Simulation summary

Calculations on Y<sub>2</sub>InN<sub>3</sub> (space group Immm, orthorhombic) with PBE yield an average electron effective mass of 0.38 mₑ.
Calculations on NiAs-type AlP with PBEsol yield an atomic volume of 15.9 A^3/atom.
Calculations on SrZn<sub>2</sub>N<sub>2</sub> (space group P2/m, monoclinic) with PBEsol yield a formation energy per atom of -0.13 eV/atom.
With PBEsol, we obtain for TiTa3Co8 (space group P-4m2) (-2% biaxial strain in the (001) plane) a net magnetization of 0.17 μ_B/atom.
When WC (P-6m2) at ambient pressure is measured, the volume is 10.38 Å³/atom (300 K, diffraction). With MACE-MPA-0 (machine-learned potential), we obtain for hexagonal WC (space group P-6m2, hexagonal) (at 10 GPa) an atomic volume of 10.0 A^3/atom.
Calculations on Na2BiVO6 (space group R3) (on the lattice of Na2BiNbO6) with PBE yield an average electron effective mass of 1.40 mₑ.
With PET-OMAD-S (machine-learned potential), we obtain for InGaPSb (space group P3m1, trigonal) (-1.6% biaxial strain parallel to (0001)) an energy difference ΔE with respect to the unstrained lattice of 3.790 meV per atom and an average in-plane stress (tensile positive) of -1.417 GPa.
With LAK, we obtain for cubic BaZrO<sub>3</sub> (remark: doubtful) a hole effective mass m<sub>h</sub>* harmonically averaged over directions of 1.320 mₑ.